DFT results

We ran PBE+D3(BJ) on TiZrSe2Te2 in No. 10 (biaxial ε∥ = -1.6%, (001) plane) and found that its volume per atom is 24.0 Å³/atom.

We ran GGA-PBEsol on cubic magnesium germanide and found that its volume per atom is 21.5 Å³/atom.

When NaBiS2 in I41/amd (+3% biaxial strain in the (001) plane) is calculated with GGA-PBEsol, the volume per atom is 24.1 Å³/atom.

When Rb2N2O3Se2S in No. 6 is calculated with GGA-PBEsol, the volume per atom is 23.8 Å³/atom.

When CoPd2NiGe4 in Pm (-0.5% biaxial strain in the (001) plane) is calculated with GGA-PBE, the volume per atom is 14.9 Å³/atom.

We ran GGA-PBEsol on Sn2NiCuAg4 in No. 6 (biaxial ε∥ = -3.6%, (010) plane) and found that its volume per atom is 16.0 Å³/atom.

We ran GGA-PBEsol on TaVSe5 in I4mm and found that its volume per atom is 36.2 Å³/atom.

When Ru2B3 in No. 194 (biaxial ε∥ = -1%, (10-10) plane) is calculated with DFT-LDA, the volume per atom is 9.0 Å³/atom. In the lab, unstrained Ru2B3 (P63/mmc) shows a volume of 9.36 Å³/atom (diffraction).

We ran non-SCC DFTB (tight binding) on α-quartz SiO2 in P3221 (-3% biaxial strain in the (0001) plane) and found that its volume per atom is 11.6 Å³/atom. Measurements on unstrained SiO2 (P3221) find a volume of 12.54 Å³/atom (diffraction).

When AlB2 (aluminum diboride) in No. 191 is calculated with r²SCAN, the volume per atom is 8.5 Å³/atom.

We ran PET-OMat-S (machine-learned potential) on MnCuKS2 in No. 119 and found that its volume per atom is 21.1 Å³/atom.

When ordered CdSe0.5Te0.5 in No. 3 is calculated with GGA-PBEsol, the volume per atom is 27.4 Å³/atom.

We ran GGA-PBEsol on ZnMg5S6 in No. 12 (uniaxial strain ε = -1% along [100]) and found that its volume per atom is 17.0 Å³/atom.

When Tb8MnTl3 in P63mc is calculated with GGA-PBE, the volume per atom is 28.0 Å³/atom.

When AgCuO in P4322 is calculated with r²SCAN, the volume per atom is 15.4 Å³/atom.

We ran PBE+D3(BJ) on BiCuBr2I2 in No. 10 (at 1.5 GPa) and found that its volume per atom is 29.9 Å³/atom.

When NiCoMn2 in No. 47 is calculated with GGA-PBEsol, the volume per atom is 10.6 Å³/atom.

When Fe2V in No. 164 is calculated with GGA-PBEsol, the volume per atom is 11.0 Å³/atom.

When GeSi2O6 in No. 21 (uniaxial strain ε = -0.8% along [001]) is calculated with vdW-DF-cx, the volume per atom is 14.7 Å³/atom.

When Al5GaAs6 in No. 25 is calculated with rSCAN, the volume per atom is 22.9 Å³/atom.

We ran GGA-PBE on HfZr2CN2 in Imm2 and found that its volume per atom is 12.3 Å³/atom.

We ran GGA-PBE on ordered NiSi0.25Ge0.75 in No. 6 (biaxial ε∥ = -1%, (001) plane) and found that its volume per atom is 13.2 Å³/atom.

When SnCdNa2Se4 in No. 12 is calculated with PET-OMAD-S (machine-learned potential), the volume per atom is 23.8 Å³/atom.

We ran r²SCAN on MnMg2In in Fm-3m and found that its volume per atom is 20.2 Å³/atom.